Calculated properties

crystal, symmetry, system, method, result, expt.
(001) HfAs2 surface, No. 62, -, r²SCAN+rVV10, surface energy 1.37 J/m^2, -
Li3As, No. 194, -, r²SCAN+U+rVV10, total magnetic moment per atom 0.00 Bohr magnetons per atom, -
Cd2ZnSe3, No. 44, -, Boltzmann equation in r²SCAN, ratio of coherence conductivity κc to total lattice thermal conductivity κL at room temperature (BTE with the r2SCAN functional) 1.68 %; max-to-min anisotropy ratio of the phonon thermal conductivity at room temperature from r²SCAN BTE calculations 1.12; smallest principal value of the lattice thermal conductivity tensor at room temperature from the Boltzmann transport equation with r²SCAN 5.37 W/m·K; r2SCAN BTE mode-averaged phonon linewidth normalized by frequency at room temperature 2.25 %; BTE-calculated mean phonon thermal conductivity κph at room temperature using the r²SCAN functional 5.68 W/m·K; average lattice thermal conductivity at room temperature for a grain size of 20 nm (r2SCAN) 1.45 W/m·K, "Cd2ZnSe3 (alloy, P63mc): thermal conductivity 2.449 W/(m K) (295 K, photopyroelectric diffusivity and effusivity)"
orthorhombic ZnSiN2, Pna21, -, "a learned potential, quasi-harmonic to first order, on a structure that the potential relaxed and DFT didn't", MLIP-predicted c-axis CTE at room temperature 3.3 ppm/°C, -
SrThN2, No. 166, -, r²SCAN, incompressibility 124 GPa, -
ordered Cd0.5Zn0.5Te, No. 122, -, phonons at Γ and the response to a field (r²SCAN), static dielectric constant used in AMSET 10.7; effective polar-optical-phonon (POP) energy 22 meV, -
Nb2RuB2, P4/mnc, -, r²SCAN, shear modulus 161 GPa; Young modulus 406 GPa, -
(201) MgIn2Ge2 surface, No. 127, -, r²SCAN+rVV10, surface energy 0.62 J/m^2, -
Sc3MgRh4, No. 229, spin-orbit: if heavy, r²SCAN, "electrical resistivity of a square nanowire 8 nm wide at room temperature (r2SCAN, with any SOC correction) 14.3 μΩ·cm", -
Sc3TlC, No. 221, -, r²SCAN, mean atomic volume 18.7 A^3/atom, -
BaZrTeO6, No. 163, -, HSE06, mean atomic volume 16.1 A^3/atom, -
MgHgCd2S4, I-42m, -, a fit to the RPA's screening (on r²SCAN's bands), range-separation parameter 1.21 Å⁻¹, -